Calculated properties

PbSnTeSe [Pc], 2 + 2 superlattice
functional: PBEsol
remark: doubtful: the gap is so narrow that the bands may be inverted
electron band mass: 0.23 mₑ

K2ScInO4 [P-6m2], 2 + 2 superlattice
functional: SevenNet-0 (machine-learned potential)
cell volume per atom: 14.6 Å3/atom

Mn3Ti3O [P-31m, no. 162], superlattice, 2/2 stacking
functional: PBEsol
ρ: 5.844 g/cc
mean nearest-neighbour distance: 2.009 Å
a-axis length: 4.909 Å
c lattice constant: 8.835 Å
average Ti nearest-neighbor distance: 2.023 Å
average Mn nearest-neighbor distance: 1.999 Å

U2SbAsSe2 [P-4m2, no. 115], superlattice, 1/1 stacking
functional: PBEsol
cell volume per atom: 22.2 Å3/atom

MoNi3 [Pm-3m]
functional: r²SCAN
total magnetic moment per atom: 0.51 μB/atom

Sn2Ta2La [I4/mmm, no. 139]
functional: r²SCAN
cell volume per atom: 24.1 Å3/atom

Ti2Pt3 [Cmcm]
functional: PBEsol
average DOS within approximately ±0.4 eV of the Fermi level: 0.715 states/eV per atom

rutile VO2 [P42/mnm]
functional: r²SCAN
total magnetic moment per atom: 0.33 μB/atom

MnCrO4 [Cmcm, no. 63]
functional: PBEsol
remark: not the ground state
E_form: -1.75 eV atom⁻¹

Co2MoCrTi4 [P4/mmm, no. 123], superlattice, 1/1 stacking
functional: HSE06
remark: doubtful: it includes the strain energy of another functional's geometry
E_form: -0.18 eV atom⁻¹

PtNiSrGe [P2/m, no. 10], superlattice, 1/1 stacking
functional: SOGGA
average DOS within approximately ±0.4 eV of the Fermi level: 0.525 states/eV per atom

SrSiO3 [Pm-3m]
functional: RPA@r2SCAN
E_form: -3.06 eV atom⁻¹
expt.: SrSiO3 (C2/c): formation enthalpy = -371.2 kcal/mol, or -3.219 eV/atom (single crystal, 298 K)

InAu [Pnma, no. 62]
functional: HSE12s+SOC
calculated energy gap: 0.00 eV
expt.: InAu (phase not stated): band gap = 0 eV (a metal, no gap)

VTiB2 [Pmc21, no. 26], superlattice, 2/2 stacking
functional: TPSS
average DOS within approximately ±0.4 eV of the Fermi level: 0.428 states/eV per atom

Ga2RuNiSc2 [Pmma, no. 51], superlattice, 1/1 stacking
functional: r2SCAN+rVV10
E_form: -0.64 eV atom⁻¹

Zr2TeSeS2 [Pm], 1 + 1 superlattice
functional: LDA
remark: doubtful: it includes the strain energy of another functional's geometry
E_form: -1.37 eV atom⁻¹

In3AgSbAsSe2 [Pm, no. 6], superlattice, 2/2 stacking
functional: r²SCAN
ρ: 5.592 g/cc
mean nearest-neighbour distance: 2.664 Å
a-axis length: 8.809 Å
b lattice parameter: 4.393 Å
c lattice constant: 12.38 Å
conventional unit-cell parameter β: 90.05 deg

B2AsP [P-4m2, no. 115], superlattice, 3/3 stacking
functional: MGGAC
electron band mass: 0.33 mₑ

MgSiSb2 [I-42d]
functional: TPSS
hole conductivity effective mass (directional harmonic mean): 0.180 mₑ

VTiN2 [P-3m1, no. 164], superlattice, 3/3 stacking
functional: PBEsol+DMFT
maximum PM-phase persistent d-shell moment: 0.921 Bohr magnetons
maximum equal-time d-shell moment: 1.976 Bohr magnetons
effective mass enhancement: 1.837

Rb2Cu2SSe [Amm2]
functional: PBEsol
cell volume per atom: 30.7 Å3/atom

CdAgNaSeS [P3m1, no. 156], superlattice, 3/3 stacking
functional: HSE06
calculated energy gap: 0.64 eV

ZrSe2 [R-3m, no. 166]
functional: r²SCAN
calculated energy gap: 0.62 eV
expt.: ZrSe2 (1T, P-3m1): band gap = 1.1 eV

ordered PbSe0.5S0.5 [R-3m, no. 166], superlattice, 2/2 stacking
functional: SevenNet-0 (machine-learned potential)
E_form: -0.56 eV atom⁻¹

Cd2NiCo2CuFe2 [P-4m2, no. 115]
functional: MGGAC
average DOS within approximately ±0.4 eV of the Fermi level: 0.490 states/eV per atom
spin polarization around the Fermi energy: -43.23 %
largest atomic spin magnetic moment: 3.089 Bohr magnetons

SrAuAs [P63/mmc]
functional: r²SCAN
reflectance R at λ = 589 nm: 46.30 %
n at 589 nm: 4.608
extinction coefficient at 589 nm: 1.696
n at 193 nm: 1.477
extinction coefficient at 193 nm: 1.446

Al2Ni4IrRuC [P4/mmm, no. 123], superlattice, 2/2 stacking
functional: LDA
average DOS within approximately ±0.4 eV of the Fermi level: 0.653 states/eV per atom

PtPdTe2 [P-3m1, no. 164], superlattice, 1/1 stacking
functional: PBEsol+SOC
average DOS within approximately ±0.4 eV of the Fermi level: 0.533 states/eV per atom

U2BiSbTe2 [P21/m], 2 + 2 superlattice
functional: MACE-MPA-0 (machine-learned potential)
cell volume per atom: 29.0 Å3/atom

Mn3Fe3Ge2 [Pmmm], 1 + 1 superlattice
functional: LDA
remark: doubtful: it includes the strain energy of another functional's geometry
E_form: -0.14 eV atom⁻¹

IrCeSi [I41md, no. 109]
functional: HSE12s
cell volume per atom: 19.6 Å3/atom
expt.: IrCeSi (P213): volume = 20.75 Å³/atom (diffraction)

SnCdCuAgS4 [I-4, no. 82]
functional: PBEsol+D3(BJ)
remark: doubtful: the gap is so narrow that the bands may be crossed or inverted
calculated energy gap: 0.04 eV